DFT results

Calculations on fcc LaH3 with revPBE (remark: without LO-TO splitting) yield a maximum zone-center phonon frequency (no LO-TO splitting) of 934 cm^-1.

Calculations on HgCuSTe (P-4m2) with DFT (PBE) yield a min. optical phonon freq. at Γ (imag. as negative) of 15.55 cm^-1.

Calculations on Li2Pd2PtSN8 (C2/m) (+1.5% shear strain between [010] and [001]) with r2SCAN meta-GGA yield a density of states within about 0.4 eV of the Fermi energy of 0.545 states/eV per atom.

With DFT (PBEsol), we obtain for ordered In0.5Ga1.5O3 (R3) (+2.4% (0001) biaxial strain) a me* of 0.18 m_0.

Calculations on orthorhombic Cu2GeSe3 with PET-OMat-S (machine-learned potential) yield an average volume per atom of 22.3 Å3/atom. As measured, Cu2GeSe3 (Cc) has a volume of 21.48 Å³/atom (293 K, diffraction).

Calculations on CdHgZnTe3 (P3m1) with Stillinger-Weber (force field) yield an elastic modulus C44 of 14.57 GPa, a Poisson's ratio (Hill) of 0.329, a polycrystalline longitudinal sound velocity of 3.261 km s⁻¹, a shear sound speed (polycrystalline) of 1.646 km s⁻¹ and a θD from elastic constants of 173.3 K.

Calculations on ordered W0.25Mo0.75C (Pmm2) (+2.4% (001) biaxial strain) with r2SCAN meta-GGA yield a unit-cell edge length a of 2.892 angstrom, a cell parameter along the b axis of 5.974 angstrom, a cell parameter along the c axis of 4.980 angstrom, a density of 10.03 g/cm³, an average nearest-neighbor distance of 2.209 angstrom and a shortest C–neighbor distance in the first coordination shell of 2.203 angstrom.

Calculations on Nb6AlSb (Pm-3) (+0.5% uniaxial strain parallel to [111]) with DFT (PBEsol) yield an average volume per atom of 17.9 Å3/atom.

With DFT (PBEsol), we obtain for an atomically thin sheet of BiTeI (biaxial strain ε∥ = -1%) an E_strained − E_unstrained of 1.450 meV atom⁻¹ and a mean in-plane 2D stress (positive = tensile) of -0.382 N/m.

Calculations on CuPt-ordered GaP0.5As0.5 (+2% (0001) biaxial strain) with MACE-MPA-0 (machine-learned potential) yield an E_strained − E_unstrained of 8.396 meV atom⁻¹ and an average in-plane stress (σxx + σyy)/2 (tensile > 0) of 2.932 GPa.

With PET-OMat-S (machine-learned potential), we obtain for ZnSiS3 (R3c) an incompressibility of 83 GPa.

With PBE+D3(BJ), we obtain for BiSbS2 (P3m1) (+1.2% (0001) biaxial strain) an average volume per atom of 25.9 Å3/atom.

With DFT (PBE), we obtain for cubic SrRuO3 (Pm-3m) (remark: doubtful) an average volume per atom of 12.7 Å3/atom. Experimentally, SrRuO3 (Pnma) has a volume of 12.08 Å³/atom (diffraction).

With DFT (PBE), we obtain for perovskite-type YRh3B a density of states within about 0.2 eV of the Fermi energy of 0.706 states/eV per atom.

With DFT (PBEsol), we obtain for Sr2NiCoO6 (P4/mmm) a unit-cell edge length a of 5.317 angstrom, a cell parameter along the c axis of 3.823 angstrom, a density of 5.974 g/cm³, an average nearest-neighbor distance of 2.036 angstrom, a shortest Ni–neighbor distance in the first coordination shell of 1.895 angstrom and a maximum distance from Ni to its first-shell neighbors of 1.912 angstrom.

Calculations on Pb2HfTiO6 (P4/mmm) with DFT-LDA yield a hole effective mass mh* harmonically averaged over directions of 0.411 m_0.